DFT results

With DFT (PBE), we obtain for NaScSTe (space group R3m) a hole eff. mass (directional harmonic avg.) of 0.339 m_0, an arithmetic mean of the Voigt and Reuss shear moduli of 25.66 GPa, a modulus of elasticity (Hill average) of 63.83 GPa, a single-crystal elastic constant C11 of 88.52 GPa and a single-crystal elastic constant C12 of 23.85 GPa.
Calculations on substitutional Cu on the Ni site in PtNiF4 (space group Cmmm, No. 65) (1 in 4) with DFT (LDA) (remark: doubtful: the moment doesn't fit the electron count, so bands are partly filled on this k-mesh) yield a total magnetization of the cell of 0.849 μ_B and a maximum site-projected spin moment of 1.335 μ_B.
With DFT (PBE), we obtain for a neutral Rb-site vacancy in NaCl-type rubidium bromide (32-atom cell) (remark: doubtful) a total magnetization of the cell of 0.925 μ_B.
With DFT (PBEsol), we obtain for the (100) surface of Hf2GeSi3 (space group C2) (4.4 Å film) an average nearest-neighbor distance of 2.502 Å, a film thickness measured between the outermost atomic centers of 2.466 Å and a minimum distance between any two atoms of 2.421 Å.
With DFT (LDA), we obtain for SnSi3C4 (space group P-43m) an electron band mass of 0.47 m_0.
With RPBE, we obtain for Fe2SnGe (space group P-6m2, No. 187) (remark: doubtful: it includes the strain energy of another functional's geometry) a formation energy from the elements of 0.09 eV/atom.
Calculations on Sn2Si3Ge5 (space group Imm2, No. 44) with DFT (LDA) yield a volume of 23.0 A^3/atom.
Calculations on substitutional Ag on the Cu site in Cu2TlTe2 (space group I4/mmm, No. 139) (1 in 10) with DFT (r2SCAN) yield a density of states N(E) averaged over approximately EF ± 0.4 eV of 0.366 states/eV per atom.
With RPBE, we obtain for the (100) ZrTiSi2 surface (space group Pmn21, No. 31) (9.3 Å film) a density of states N(E) averaged over approximately EF ± 0.2 eV of 0.496 states/eV per atom.
Calculations on substitutional C on the N site in TaNbN2 (space group P-6, No. 174) (1 in 18) with DFT (r2SCAN) yield a substitution energy of 1.52 eV.
With PET-MAD-S 1.6 (machine-learned potential), we obtain for Zn2In3GaTe8 (space group C2, No. 5) an incompressibility of 28 GPa.
Calculations on a two-dimensional structure of SnGePI with DFT (r2SCAN) yield a valence band maximum below the vacuum level of 5.34 eV.
With PET-OMAD-S (machine-learned potential), we obtain for B2 RuTi a volume of 14.1 A^3/atom. Measurements on it find a volume of 14.42 Å³/atom (diffraction).
With LAK, we obtain for β-silver aluminium oxide (remark: doubtful: it includes the strain energy of another functional's geometry) a formation energy from the elements of -2.23 eV/atom.
Calculations on Si4GeC3 (space group Cm, No. 8) with PET-MAD-S 1.6 (machine-learned potential) yield a volume of 12.5 A^3/atom.
Calculations on neutral antisite Ni on the Sc sublattice in half-Heusler ScNiSb (24-atom cell) with DFT (PBEsol) yield a mean radial displacement of the defect's first coordination shell (positive outward) of -0.025 Å and a maximum displacement of a host atom from its unrelaxed position of 0.051 Å.
Calculations on the (100) surface of Ga6P3Sb2As (space group C2) (18.4 Å film) with DFT (r2SCAN) yield a conduction band minimum below the vacuum level of 4.05 eV.
Calculations on L12 Ag3Au (space group Pm-3m, No. 221) with PW91 yield a density of states N(E) averaged over approximately EF ± 0.4 eV of 0.268 states/eV per atom.
With DFT (r2SCAN), we obtain for the (110) β-cristobalite silicon(IV) oxide surface (space group I-42d, No. 122) (7.1 Å film) a valence band maximum below the vacuum level of 8.33 eV. In the lab, SiO2 (amorphous) shows an ionisation energy of 9.4 eV.
Calculations on the (100) surface of PdAuSn8 (space group C222) (6.6 Å film) with DFT (PBE) yield an average nearest-neighbor distance of 2.817 Å, a film thickness measured between the outermost atomic centers of 4.458 Å and a minimum distance between any two atoms of 2.731 Å.
With DFT (PBE), we obtain for a neutral Zr-site vacancy (4-fold site) in Zr3Ge3N8 (space group R-3m, No. 166) (28-atom cell) a calculated widest gap in the density of states around EF of 1.219 eV and a calculated electronic gap between occupied and empty levels of 0.227 eV.
Calculations on a neutral Ga-site vacancy (next to 1 Ga and 3 S) in a sheet of Ga2SeS (36-atom cell) with HSE06+D3(BJ) (remark: doubtful) yield a valence band maximum below the vacuum level of 6.51 eV.
Calculations on the (010) AgBi2S3Br surface (space group P21/m, No. 11) (10.0 Å film) with DFT (PBEsol) yield a calculated minimum direct energy gap of 1.177 eV.
Calculations on a two-dimensional structure of TaReS4 (space group Pm, No. 6) (2 layers) with HSEsol (remark: doubtful) yield a conduction band minimum below the vacuum level of 4.41 eV.
With DFT (r2SCAN), we obtain for the (11-20) surface of Al4PAs2Sb (space group R3m) (4.1 Å film) a valence band maximum below the vacuum level of 5.82 eV.
With HSE06@PBE, we obtain for the (010) Ge2SiN4 surface (space group P21/m, No. 11) (4.5 Å film) a calculated Eg of 1.74 eV.
With DFT (PBEsol), we obtain for the (001) B1 tin monocarbide surface (4.7 Å film) an electron work function of 4.36 eV.
With HSE06@PBE, we obtain for SrHfTa2O8 (space group Cm) a calculated Eg of 5.07 eV.
Calculations on a two-dimensional structure of carbon (space group R-3m, No. 166) (2 layers) with optB86b-vdW yield a frequency of the lowest Γ-point optical mode (negative values denote imaginary frequencies) of -35.66 1/cm.
Calculations on the (100) Hf3Zr2N5 surface (space group C2/m, No. 12) (4.7 Å film) with DFT (PBE) yield a surface energy σ of 2.45 J/m².
With SevenNet-l3i5 (machine-learned potential), we obtain for ScGa2AlO6 (space group R3, No. 146) a volume of 10.2 A^3/atom.
With DFT (LDA), we obtain for the (110) CsCl-type LaHg surface (space group Pm-3m, No. 221) (16.6 Å film) a density of states N(E) averaged over approximately EF ± 0.2 eV of 1.282 states/eV per atom.